Calculated properties

formula  symmetry  system  theory  mean atomic volume [Å³ per atom]  expt.
B3 ZnO  -  -2.4% strain applied along the [110] axis  HSE06 hybrid DFT  12  unstrained ZnO (P63mc): volume 11.90 Å³/atom (293 K, diffraction)
Ta₂Pb₃O₈  R3̄m  -  HSE06 hybrid DFT  16  -
CdZn3Te2Se2  Amm2  -  r2SCAN meta-GGA  27  -
cubic CaCsBr₃  -  -  r2SCAN meta-GGA  37  -
In2STe2  I41md  -  DFT (PBEsol)  40  -
TiNbC  R-3m  -  SevenNet-0 (machine-learned potential)  14  -
In6NP2As3  P3m1  -1% biaxial strain in the (0001) plane  GFN1-xTB (tight binding)  25  -
ZnGaCu  P4/nmm  -  r2SCAN+SOC  16  -
Pd3FeAg2  P4/mmm  -  r2SCAN meta-GGA  15  -
CdZn₃Be₂Se₂Te₄  C2  +1% strain applied along the [100] axis  HSE06 hybrid DFT  26  -
Lu₂Ge₂O₇  C2/m  -  SevenNet-l3i5 (machine-learned potential)  14  Lu2Ge2O7 (P41212): volume 12.43 Å³/atom (diffraction)
Pd₂SrRaO₆  P3m1  -  TM  15  -
CoZn  Pm-3m  -  r2SCAN meta-GGA  12  -
1T-VS2  P-3m1  -  rVV10  18  -
GaIn₂P₃  I4̄m2  -  r2SCAN meta-GGA  24  -
ordered In₀.₂Ga₀.₈Sb  R3m  at a pressure of 3 GPa  PET-OMAD-S (machine-learned potential)  28  -
La₂SeSCl₂  Pmn2₁  -  SevenNet-l3i5 (machine-learned potential)  25  -
Zn2ZrO4  Imma  -  HSE06 hybrid DFT  12  -
MgSbSe2I  C2/m  -  r2SCAN+SOC  28  -
YCaSeS  R3m  -  DFT-LDA  22  -
BiTlS₂  R3̄m  -  rev-vdW-DF2  28  volume 26.59 Å³/atom (295 K, diffraction)
Hg₃CdZnSTe₄  Cm  -  BLYP  36  -
AlHg₂AgSe₂S₂  Cm  -  HISS  25  -
MgRuO4  Pnc2  +1.6% biaxial strain in the (001) plane  DFT (PBEsol)  11  -